First-principles data

We ran hybrid DFT (HSE06) on titanium substituting for hafnium (Ti$_{\mathrm{Hf}}$) (site 1 of 2) in ZrHf$_3$O$_8$ in C2/m, No. 12 (site fraction 1/12) and found that its computed widest gap near the Fermi level is 4.614 eV and its computed gap between filled and empty levels is 4.614 eV.
We ran HSEsol on platinum substituting for cobalt (Pt$_{\mathrm{Co}}$) (site 5 of 5) in Ni$_3$Co$_5$Fe$_2$ in P3m1, No. 156 (x_Pt = 20%) and found that its density of states within about 0.4 eV of the Fermi level is 0.385 states/eV per atom, its spin polarisation near the Fermi level is -42.78 %, its net spin moment of the cell is 16.4 μB and its largest spin moment on one atom is 3.168 μB.
We ran hybrid DFT (HSE06) on CoIr$_2$Ru$_3$ in P$\bar{3}$m1, No. 164 (remark: doubtful: it includes the strain energy of another functional's geometry) and found that its formation energy is 0.06 eV per atom.
When Ni substituting for Al in RuPdGaAl in F-43m (12.5% Ni) is calculated with DFT (r2SCAN), the density of states within about 0.4 eV of the Fermi level is 0.387 states/eV per atom.
We ran DFT (r2SCAN) on sodium substituting for titanium (Na$_{\mathrm{Ti}}$) in B11 AuTi in P4/nmm, No. 129 (x_Na = 5%) and found that its density of states within about 0.4 eV of the Fermi level is 0.642 states/eV per atom.
We ran GFN1-xTB (tight binding) on boron substituting for silicon (B$_{\mathrm{Si}}$) in Ge$_5$Si in P2/m, No. 10 (site fraction 1/8) and found that its computed gap between filled and empty levels is 0.000 eV.
We ran PBEsol+D3(BJ) on Sb substituting for P (site 3 of 3) in In5AlP3As3 in P1 (1 in 6) (remark: doubtful: it includes the strain energy of another functional's geometry) and found that its substitution energy is 0.77 eV.
When Bi$_2$Sr$_2$O$_4$BrCl in Pm, No. 6 is calculated with DFT (r2SCAN), the computed band gap is 3.98 eV.
We ran hybrid DFT (HSE06) on the (100) surface of FeRh2Co in I-4m2 (7.3 Å film) and found that its density of states within about 0.2 eV of the Fermi level is 0.440 states/eV per atom, its spin polarisation near the Fermi level is -49.58 % and its largest spin moment on one atom is 3.541 μB.
When AgSnBi in I4mm is calculated with HISS, the density of states within about 0.2 eV of the Fermi level is 0.339 states/eV per atom.
When a neutral barium vacancy (V$_{\mathrm{Ba}}$) in Ag$_3$PdBa$_2$Sb$_4$ in P$\bar{4}$m2, No. 115 (pure-element reservoirs, 30-atom supercell) is calculated with DFT (r2SCAN), the formation energy is 4.11 eV.
We ran r2SCAN+SOC on a (001) slab of Mo$_5$Nb$_6$Ge in Immm, No. 71 (20.3 Å thick) and found that its work function is 4.76 eV.
When a (110) slab of GaMoO$_4$ in I4$_1$md, No. 109 (6.9 Å thick) is calculated with DFT-PBEsol (remark: doubtful), the work function is 5.13 eV.
We ran hybrid DFT (HSE06) on a neutral tin-on-copper antisite (Sn$_{\mathrm{Cu}}$) in Sn$_3$Cu$_2$AuNi$_6$ in I4/mmm, No. 139 (pure-element reservoirs, 24-atom supercell) (remark: doubtful: it includes the strain energy of another functional's geometry) and found that its formation energy is 0.49 eV.
We ran hybrid DFT (HSE06) on Zr$_3$Li in I4/mmm, No. 139 and found that its density of states within about 0.4 eV of the Fermi level is 0.891 states/eV per atom.
When Bi$_4$S$_2$TeSeCl$_4$ in Cm, No. 8 is calculated with MS-PBEl (remark: doubtful: it includes the strain energy of another functional's geometry), the energy of mixing from Bi2STeCl2 and Bi2SSeCl2 in the P3m1 structure is 0.195 meV/atom.
We ran DFT (r2SCAN) on Zr$_3$O$_4$ in Fmmm, No. 69 and found that its reflectance at 589 nm is 69.65 %, its refractive index at 589 nm is 1.679, its extinction coefficient at 589 nm is 3.867, its refractive index at 193 nm is 2.067 and its extinction coefficient at 193 nm is 0.544.
When Sn substituting for As (site 2 of 6) in In6GaPAs6 in Cm (1 in 18) is calculated with hybrid DFT (HSE06), the computed gap between filled and empty levels is 0.000 eV.
When a (001) slab of InZr$_2$N in Cmcm, No. 63 (4.6 Å thick) is calculated with r2SCAN+SOC (remark: doubtful: it includes the strain energy of another functional's geometry), the surface energy is 1.32 J/m².
We ran DFT-PBEsol on a (110) slab of CsCl-type USb (7.8 Å thick) and found that its surface energy is 1.00 J/m².
When RbScGaF7 in Amm2 is calculated with DFT (r2SCAN), the bulk modulus is 93 GPa.
When a (100) slab of GaCuSrN in P4/nmm, No. 129 (3.7 Å thick) is calculated with hybrid DFT (HSE06) (remark: doubtful), the density of states within about 0.2 eV of the Fermi level is 0.260 states/eV per atom.
When a (010) slab of ReUB$_4$ in Cmmm, No. 65 (9.3 Å thick) is calculated with DFT-PBEsol, the surface energy is 3.04 J/m².
When a neutral rhodium-on-sulfur antisite (Rh$_{\mathrm{S}}$) in Rh$_2$PdS$_4$ in I4$_1$/amd, No. 141 (28-atom supercell) is calculated with r2SCAN+rVV10, the density of states within about 0.4 eV of the Fermi level is 0.697 states/eV per atom.
In the lab, undoped CuYO2 (phase not stated) shows an optical gap of 3.5 eV. When iridium substituting for copper (Ir$_{\mathrm{Cu}}$) in 2H-CuYO$_2$ in P6$_3$/mmc, No. 194 (x_Ir = 25%) is calculated with r2SCAN+rVV10 (remark: doubtful: the moment doesn't fit the electron count, so bands are partly filled on this k-mesh), the computed widest gap near the Fermi level is 0.935 eV and the computed gap between filled and empty levels is 0.000 eV.
We ran r2SCAN+D3(BJ) on CuAlSe2 in P42/m and found that its formation energy is -0.58 eV per atom.
Experiment gives VAgO3 (C2/c) a volume of 14.08 Å³/atom (diffraction). We ran DFT (r2SCAN) on VAgO$_3$ in Im$\bar{3}$, No. 204 and found that its volume is 10.4 Å³ per atom.
We ran DFT (r2SCAN) on the (11-20) surface of La2GaAl2Ge in P-6m2 (8.6 Å film) and found that its density of states within about 0.2 eV of the Fermi level is 0.686 states/eV per atom.
We ran HISS on a (10$\bar{1}$0) slab of Sn$_3$Pd$_2$RuMg$_3$ in P$\bar{6}$2m, No. 189 (19.7 Å thick) (remark: doubtful) and found that its density of states within about 0.2 eV of the Fermi level is 0.365 states/eV per atom.
We ran DFT (r2SCAN) on a (100) slab of Mo$_3$Zr$_2$Ge$_4$ in P2$_1$/c, No. 14 (12.8 Å thick) and found that its surface energy is 1.63 J/m².
When the neutral V_Mo defect in AlMoTa₂N₂ in P2₁/m, #11 (24-atom cell) is calculated with DFT (r2SCAN), the largest shift of a host atom is 0.265 Å.
We ran PET-OMat-S (machine-learned potential) on HgCd$_2$MgSe$_4$ in I$\bar{4}$2m, No. 121 and found that its volume is 29.3 Å³ per atom.